Computed values

HSE06 run on HfSe2 (space group P21/c) finished: calculated lowest direct bandgap = 1.560 eV; vs experimental value: HfSe2 (1T, P-3m1): smallest direct gap = 2.02 eV (reflectivity)
PBE run on Ga2Co2La (space group #129) finished: cell volume per atom = 17 Å^3/atom
PBE+U run on FeHgF5 (space group #15) finished: magnetic moment per atom = 0.0 μ_B/atom
PBEsol run on Mo2TaCN2 (space group #8), under biaxial strain of +0.8% in the (100) plane finished: electronic DOS in a window of about ±0.2 eV centered on the Fermi energy = 0.295 states/eV per atom, ΔE vs. the undeformed cell = 2.937 meV per atom, direction-averaged in-plane stress σip (positive for tension) = 5.829 GPa
PBEsol run on Hf2VN3 (space group P21/m), spins ferromagnetic finished: enthalpy of formation = -1.7 eV atom⁻¹
PBEsol run on TaAlMn2O6 (space group #225), at the lattice parameters of Mg2AlTaO6 finished: mean nearest-neighbour distance = 2.018 Å, average Mn-site bond length (12 nearest neighbors) = 2.678 Å
r²SCAN run on Ti3HfO8 (space group #13), P2/c configuration, 25% heteroatomic pairs (remark: doubtful: it includes the strain energy of another functional's geometry) finished: enthalpy of formation = -3.5 eV atom⁻¹
GLLB-SC run on anti-Ruddlesden-Popper Ca4Sb2O (space group #139), under biaxial strain of -0.8% in the (001) plane finished: electron effective mass = 0.25 m₀